BLYP gives elpasolite Cs2NaYBr6 (Fm-3m) (+1.6% biaxial strain in the (001) plane) a theoretical Eg of 4.04 eV.
HSE06+D3 predicts that C10H6S2 (P-1) has a theoretical Eg of 3.34 eV.
r2SCAN+D3(BJ) predicts that C16H24Cl4CuN2 (C2) has a net magnetization of 0.02 μB per atom.
hybrid DFT (HSE06) predicts that AgI3 (R-3m) (at 4.5 GPa) has a theoretical Eg of 0.55 eV.
DFT (PBEsol) predicts that BaCdAg2Te2F2 (P4mm) has a formation energy per atom of -1.34 eV per atom.
hybrid DFT (HSE06) predicts that Mn3PO7 (R3m) (remark: doubtful: it includes the strain energy of another functional's geometry) has a formation energy per atom of -1.94 eV per atom.
vdW-DF predicts that Ti6IrS2 (P-62m) has an average DOS within approximately ±0.2 eV of the Fermi level of 0.618 states/eV per atom.
MACE-MPA-0 (machine-learned potential) gives cubic CsHgCl3 (Pm-3m) (remark: without LO-TO splitting) a top zone-centre optical mode of 187 1/cm.
r2SCAN+D3(BJ) predicts that CH3N3O2Se (P-1) has a ρ_calc of 2.399 g cm⁻³, an average nearest-neighbor distance ⟨dNN⟩ of 1.267 Å, an a-axis length of 5.727 Å, a cell length b of 6.024 Å, a length of lattice vector c of 7.581 Å and a ⟨d⟩ from the Se site to its 2 NNs of 1.611 Å.
DFT (PBEsol) predicts that Cs2PoI6 (Fm-3m) (+4.5% biaxial strain in the (110) plane, other dimensions held) has a strain energy of 11.86 meV atom⁻¹ and an average in-plane stress (σxx + σyy)/2 (tensile > 0) of 0.786 GPa.
rVV10 predicts that arsenic trioxide (As2O3) (R3m) (-3% uniaxial strain along [1-100], other dimensions held) (remark: doubtful: it relaxed to a cell whose proportions differ from the given one's by over 8%) has a hole conductivity effective mass (directional harmonic mean) of 0.943 m_0, a strain energy of 7.349 meV atom⁻¹ and a stress along the uniaxial loading direction (positive for tension) of -4.434 GPa.
WC predicts that Pb3Si3N8 (P-6) has an average volume per atom of 13.7 Å³ per atom.
HISS+SOC gives LiZrNiIn (P-43m) (remark: doubtful: it includes the strain energy of another functional's geometry) an energy relative to the F-43m ordering of 207.7 meV atom⁻¹.
PET-OMat-S (machine-learned potential) predicts that Fe2Pt6CuAg (Cm) has a bulk modulus B0 of 182 GPa.
MS-B86bl predicts that ordered Sc2Si1.5Ge0.5O7 (R-3m) has an absorption edge at α = 10 μm⁻¹ of 5.192 eV, a spectral reflectance at 589 nm of 12.50 %, a refractive index n (λ = 589 nm) of 2.094, an Im(ñ) at 589 nm of 0.000, a refractive index n (λ = 193 nm) of 2.433 and an Im(ñ) at 193 nm of 0.984.
DFT (PBEsol) gives Pt3Pd2In (Fddd) (at 5 GPa) an average DOS within approximately ±0.4 eV of the Fermi level of 0.809 states/eV per atom.
DFT (r2SCAN) gives ScInAlN3 (P3m1) a hole conductivity effective mass (directional harmonic mean) of 0.565 m_0.
DFT (r2SCAN) gives MoTa2Nb4 (C2/m) (at 6 GPa) an average volume per atom of 17.1 Å³ per atom.
vdW-DF predicts that 1T-titanium diselenide (+1.5% uniaxial strain along [1-100]) has an average volume per atom of 24.7 Å³ per atom. Experiment gives unstrained TiSe2 (P-3m1) a volume of 21.80 Å³/atom (diffraction).
DFT (r2SCAN) gives Sc4P2Se3 (C2/m) (remark: doubtful) a conduction-band effective mass of 0.45 m_0.
DFT (PBEsol) gives CoCuAl (Imma) a formation energy per atom of 0.06 eV per atom.
MACE-MPA-0+D3(BJ) (machine-learned potential) predicts that hexaiodobenzene (C6I6) (-2.25% biaxial strain in the (001) plane) has a strain energy of 1.090 meV atom⁻¹ and an average in-plane stress (σxx + σyy)/2 (tensile > 0) of -0.333 GPa.
TPSS gives AuS (Fm-3m) (remark: doubtful: it includes the strain energy of another functional's geometry) an energy relative to the P21/c phase of 204.5 meV atom⁻¹.
hybrid DFT (HSE06) predicts that Pd2CuSn (P4/mmm) has an average DOS within approximately ±0.2 eV of the Fermi level of 0.351 states/eV per atom and a mean Fermi velocity ⟨vF⟩ of 8.022 10⁵ m/s.